DFT results

According to HISS, a rhenium substitutional on gallium (site 1 of 2) in γ-gallium selenide (site fraction 1/14) has a calculated largest gap near EF of 1.795 eV and a calculated energy gap between occupied and unoccupied states of 1.795 eV. Experimentally, undoped GaSe (R3m) has a band gap of 2.1 eV (Photoluminescence).

According to DFT-HSE06, the (10-10) Au7Cu2 surface (space group P-62m, #189) (20.0 Å thick film) (remark: doubtful: it includes the strain energy of another functional's geometry) has a surface energy per unit area of 1.0 J m⁻².

According to DFT-r2SCAN, a 2D slab of NbWSSe3 (space group Pmn21, #31) (2 monolayers) (remark: doubtful) has a vacuum work function of 5.7 eV.

According to r2SCAN+rVV10, Ni substituting for Sn in L12 Pt3Sn (space group Pm-3m) (1 in 8) has a N(E) within ~0.4 eV of EF of 0.506 states/eV per atom, a spin polarization P close to the Fermi level of -22.99 % and a highest spin magnetic moment among all atomic sites of 1.253 μ_B.

At the DFT-r2SCAN level, a (101)-oriented surface of ThCl4 (thorium tetrachloride) (space group I41/a, #88) (11.5 Å thick film) shows an electron affinity of 4.3 eV.

According to DFT-HSE06, a neutral titanium antisite on the vanadium site in TiVAl2 (space group I4/mmm, #139) (36-atom host supercell, chemical potentials taken from the elemental phases) (remark: doubtful: it includes the strain energy of another functional's geometry) has a formation energy E_f of -0.1 eV.

At the DFT-PBEsol level, the (111) Ba2MgH6 surface (space group Fm-3m, #225) (9.2 Å thick film) shows a calculated energy gap of 2.7 eV.

At the GAM level, CuAlSTe (space group Cc, #9) shows a Debye temperature ΘD from the average sound velocity of 290.5 K.

At the DFT-r2SCAN level, a neutral boron interstitial defect in PdCu4 (space group C2/m, #12) (periodic cell with 30 atoms) shows a N(E) within ~0.4 eV of EF of 0.309 states/eV per atom.

According to DFT-HSE06, the (010) CsK2Cl3 surface (space group Immm, #71) (13.1 Å thick film) has an electron affinity of 0.9 eV.

At the DFT-HSE06 level, MnFe4PtNi2 (space group Cm, #8) shows a N(E) within ~0.2 eV of EF of 0.314 states/eV per atom, a spin polarization P close to the Fermi level of -37.19 % and a highest spin magnetic moment among all atomic sites of 3.986 μ_B.

At the DFT-PBEsol level, Ti4NiCo (space group P4/mmm) (remark: doubtful) shows a highest spin magnetic moment among all atomic sites of 0.428 μ_B.

According to MACE-MPA-0 (machine-learned potential), Zr2NbBi (space group P4/mmm) has a compression modulus of 82 GPa.

At the MACE-MPA-0 (machine-learned potential) level, the (110) surface of SrAgO2 (space group C2/m) (14.3 Å film) shows a surface energy per unit area of 1.0 J m⁻².

According to DFT-PBEsol, a (001)-oriented surface of TlI3 (thallium triiodide) (space group Pnma, #62) (19.1 Å thick film) has an electron affinity of 4.5 eV.

At the vdW-DF2 level, a (001)-oriented film of YIr4Ga6 (about 9 Å thick, orientation given in the ordered crystal's axes, with cadmium in place of the outermost gallium) shows a vacuum work function of 3.9 eV.